{"formula": "orthorhombic N₃Ti₂Zr", "sg": "Immm, No. 71", "case": "+1% equibiaxial strain in (001), other strain components zero", "xc": "r²SCAN+rVV10", "calculated energy gap [eV]": 0.00}
{"formula": "orthorhombic ordered W₀.₅Mo₀.₅O₃", "sg": "Pmm2, No. 25", "case": "(010)-plane biaxial strain: +1.5%", "xc": "GGA-PBE", "calculated energy gap [eV]": 0.21}
{"formula": "bismuthinite (Bi₂S₃)", "sg": "Pnma, No. 62", "case": "(001)-plane biaxial strain: -1.2%", "xc": "HSE", "calculated energy gap [eV]": 1.97, "lab value": "unstrained Bi2S3 (Pnma): band gap = 1.3 eV (direct)"}
{"formula": "trigonal SeTe₂Zn₃", "sg": "P3m1, No. 156", "xc": "HSE", "calculated energy gap [eV]": 1.50}
{"formula": "zinc-blende MgSe", "sg": "F-43m", "xc": "TPSS", "calculated energy gap [eV]": 2.82, "lab value": "band gap = 4.0 eV (zincblende)"}
{"formula": "CaCu2O2", "sg": "I41/amd", "xc": "GGA-PBEsol", "calculated energy gap [eV]": 1.37}
{"formula": "LiScF4", "sg": "R-3m", "case": "+3% shear strain between [0001] and [1-100]", "xc": "GW (G0W0 from PBE)", "calculated energy gap [eV]": 10.29}
{"formula": "tetragonal O₆Pb₂SnZr", "sg": "P4/mmm, No. 123", "case": "with the lattice vectors of Ba₂ZrSnO₆", "xc": "HSE06@PBE", "calculated energy gap [eV]": 3.54}
{"formula": "trigonal NiO₆P₂", "sg": "P3̄1m, No. 162", "xc": "HSE03", "remark": "not the ground state", "calculated energy gap [eV]": 5.19}
{"formula": "C11b NbSi2", "sg": "I4/mmm", "xc": "RPBE", "calculated energy gap [eV]": 0.00, "lab value": "NbSi2 (P6222): band gap = 0 eV (a metal, no gap)"}
{"formula": "monoclinic Ge₂N₄Si", "sg": "P2₁/m, No. 11", "case": "-1% [100] uniaxial strain", "xc": "GGA-PBEsol", "calculated energy gap [eV]": 2.77}
{"formula": "hexagonal C₂MoSi", "sg": "P6₃mc, No. 186", "case": "+2% equibiaxial strain in (0001), other strain components zero", "xc": "PW91", "calculated energy gap [eV]": 0.00}